Calculated properties

rhombohedral BaO₃Ti, under uniaxial strain of +2% in the [0001] direction, other dimensions fixed; rigid-ion Morse (force field) (remark: doubtful); strain energy: 5.206 meV/atom; uniaxial stress σ (positive in tension): 6.398 GPa
orthorhombic AsNbPTa (Imm2), ε_biax = +1.5% in the (001) plane; WC; calculated electronic band gap: 0.00 eV
orthorhombic lithium iron niobium oxide (LiFeNb₂O₆) (Pmm2), under 8 GPa; DFT (r2SCAN); density: 5.254 g/cc; mean nearest-neighbour distance: 1.954 Å; Fe-site bond length averaged over the 4 nearest neighbours: 2.057 Å
Mo2SeTe3 (Pm); PBE+D3(BJ); E_form: -0.32 eV per atom
rhombohedral CdS₄SeZn₄ (R3m), uniaxially strained by -3.6% along [11-20]; DFT (PBEsol); strain energy: 7.218 meV/atom; uniaxial stress σ (positive in tension): -2.983 GPa
yttrium chloride (YCl₃), 2D sheet; DFT (PBE); min. optical phonon freq. at Γ (imag. as negative): 52.43 1/cm
triclinic NbO₄Sb (P-1); DFT-LDA (remark: doubtful: it includes the strain energy of another functional's geometry); E_form: -2.46 eV per atom
C15 ZrMo2 (Fd-3m), +1.6% biaxial strain in the (001) plane; DFT (r2SCAN); atomic volume: 18.5 Å³ per atom [measured: unstrained ZrMo2 (Fd-3m): volume = 18.20 Å³/atom (diffraction)]